Computed values

r2SCAN+rVV10 shifted to the HSE06 gap run on orthorhombic Gd2Te3 [Pnma, no. 62] finished: computed absorption threshold measured from the band-gap energy = 0.62 eV, direct absorption onset at α = 10 μm⁻¹ = 1.80 eV, coefficient of direct absorption for 589 nm light = 17 per μm, η_max of an ideal 0.5 μm thick solar cell (direct transitions only) = 9.1 %
r2SCAN+U+rVV10 run on Cs3Cr2Br9 [P63/mmc] finished: linear pressure coefficient of Eg = -50.2 meV/GPa, computed ∂Eg/∂(ln V) = 0.77 eV, computed volume deformation potential of the minimum direct band gap = 0.72 eV, d(log moment)/d(log volume) = 0.07, bulk modulus = 15.3 GPa
r2SCAN+rVV10 run on orthorhombic NaCd2Cl5 [Cmcm, no. 63] finished: electron effective mass m* = 0.46 m_e
r²SCAN run on CaAg4P2 [R-3m] finished: solar-weighted absorptance of an optically thick sample = 57 %, visible light transmission (VLT) through a 10 nm film = 23 %, spectral width of the hyperbolic regime = 0.00 eV, average interband contribution to Im(ε) in the 800–2500 nm range = 4.9
r2SCAN+rVV10 run on orthorhombic BaSn2Bi3 [Pmmn, no. 59] finished: DOS at the Fermi level = 0.34 per eV per atom
r²SCAN run on monoclinic PtAg4Au [C2/m, no. 12] finished: imaginary part of the dielectric constant due to interband transitions at 0.5 eV = 51, imaginary part of the dielectric constant due to interband transitions at 0.75 eV = 34, imaginary part of the dielectric constant due to interband transitions at 1 eV = 21, imaginary part of the dielectric constant due to interband transitions at 1.25 eV = 15, imaginary part of the dielectric constant due to interband transitions at 1.5 eV = 12, imaginary part of the dielectric constant due to interband transitions at 2 eV = 11
r2SCAN+rVV10 run on triclinic C16H28N2O10PtS4 [P-1, no. 2] finished: me* at 9° from a = 0.70 m_e, electron effective mass at 19° from the normal to the ac plane = 2.4 m_e
r²SCAN run on tetragonal Mg2Rh5SnSi2 [P4/mbm, no. 127] finished: D(EF) with spin-orbit interaction = 0.23 per eV per atom
r2SCAN+rVV10 run on NaSr2InI6 [R3] finished: volume = 44 A^3/atom
r²SCAN run on monoclinic Ca5Au12Al2 [C2/m, no. 12] finished: avg. Bader charge (Ca) = 1.43 e, avg. Bader charge (Au) = -0.90 e, avg. Bader charge (Al) = 1.85 e
r²SCAN run on orthorhombic Sr3V2H2O5 [Immm, no. 71] finished: splitting between the top valence band and the next same-spin band = 0.00 eV
r2SCAN+U run on orthorhombic perovskite NdCoO3 finished: volume = 11 A^3/atom [measured: NdCoO3 (Pm-3m): volume 10.72 Å³/atom (diffraction)]